Computed values

Compound	Space group	Case	Method	Remark	Result	experiment
Pb₃C₂Ge	P3m1	-	DFT-LDA	doubtful: it includes the strain energy of another functional's geometry	formation energy 1.25 eV/atom	-
WMoTa₂S₈	P3m1	at 1 GPa	rev-vdW-DF2	-	volume 18.2 Å³/atom	-
Na₄Cu₃NiF₁₂	Im3̄m	-	PBE+U	-	net magnetic moment 0.05 μB/atom	-
ZrCu₂Cd	Fm3̄m	-	MACE-MPA-0 (machine-learned potential)	-	longitudinal speed of sound in a polycrystal 4.664 km/s; transverse speed of sound in a polycrystal 2.468 km/s; elastic Debye temperature 322.1 K	-
HfSn2GeO8	Pmmm	-	DFT-LDA	-	mean electron effective mass 0.25 m_e	-
wurtzite boron arsenide	-	-	GGA-PBEsol	-	volume 13.6 Å³/atom	BAs (F-43m): volume = 13.63 Å³/atom (diffraction)
GST	Cm	(001) biaxial strain, ε = -3%	GGA-PBEsol	-	volume 28.5 Å³/atom	-
germania	C2/c	biaxially strained by +1% in the (001) plane, cell otherwise fixed	PBEsol+D3(BJ)	doubtful	hole mass (harmonic mean over directions) 5.927 m_e	-
AgAu₂	Immm	biaxially strained by -4.5% in the (001) plane, cell otherwise fixed	GGA-PBE	-	density of states within about 0.2 eV of the Fermi level 0.259 states/eV per atom; mean Fermi velocity 12.26 10⁵ m/s	-
cubic BaZrO3	Pm-3m	+1% uniaxial strain along [111]	GGA-PBE	-	lattice constant a 4.243 Å; density 6.013 g/cm³; mean distance to the nearest neighbour 2.295 Å; shortest distance from Ba to its first shell of neighbours 2.988 Å; longest distance from Ba to its first shell of neighbours 3.013 Å; mean transverse strain -0.258 %	unstrained BaZrO3 (Pm-3m): density = 6.26 g/cm³ (pycnometry); unstrained BaZrO3 (cubic perovskite, Pm-3m): a = 4.193 Å
potassium nonachlorodimolybdate(III)	P6₃/mmc	-	GGA-PBE	-	formation energy -1.40 eV/atom	-
BaSrPtO4	I4mm	-	LAK	doubtful	density of states within about 0.2 eV of the Fermi level 0.078 states/eV per atom	-
Ga₂NP	P3m1	(0001) biaxial strain, ε = -4.5%	PBE+D4	-	volume 14.5 Å³/atom	-
Sr₃CrN₃	P6₃/m	uniaxial strain ε = +2% along [0001]	SevenNet-l3i5 (machine-learned potential)	-	energy relative to the unstrained cell 0.411 meV/atom; uniaxial stress, positive in tension 0.289 GPa	-
ZrSnO4	Cmmm	-	GGA-PBEsol	-	density 6.052 g/cm³; mean distance to the nearest neighbour 2.080 Å; lattice constant a 6.805 Å; lattice constant b 6.871 Å; lattice constant c 3.215 Å; mean distance from the Zr site to its 6 nearest neighbours 2.092 Å	-
In₃AlSbAs₃	P3m1	-	PBE+D3	-	shear modulus (Hill average) 24.21 GPa; Young's modulus (Hill average) 62.68 GPa; elastic constant C11 83.39 GPa; elastic constant C12 38.37 GPa; elastic constant C13 27.23 GPa; elastic constant C33 105.5 GPa	-
HfZr₂O₆	C2	uniaxial strain ε = +2.4% along [100]	GGA-PBE	-	energy relative to the unstrained cell 1.798 meV/atom; uniaxial stress, positive in tension 0.969 GPa	-
Sn2Ge2Se3Te	Pm	+3.38% shear strain between [010] and [001]	DFT-LDA	doubtful: the k-points may have missed a band edge, or a crossing of bands	calculated smallest direct gap 0.619 eV	-
Ir2PtPdSi4	Pm	-3.6% biaxial strain in the (001) plane	GGA-PBE	-	density of states within about 0.2 eV of the Fermi level 0.145 states/eV per atom	-
SnSi5C6	P3m1	-	PBE0@PBE	-	calculated smallest direct gap 4.155 eV	-
ZrBeSi	P6₃/mmc	(112̄0) biaxial strain, ε = -2%	HSEsol	-	calculated band gap 0.00 eV	-
Ca₂CdSnF₈	P4mm	-	DFT-LDA	doubtful: it includes the strain energy of another functional's geometry	formation energy -3.09 eV/atom	-
PbSnS2	R-3m	-	GGA-PBE	-	lowest optical phonon at the zone centre (negative if imaginary) -38.93 cm⁻¹	-
Sc₂In₃B₃N₈	Pm	-	HSE	-	calculated smallest direct gap 1.945 eV	-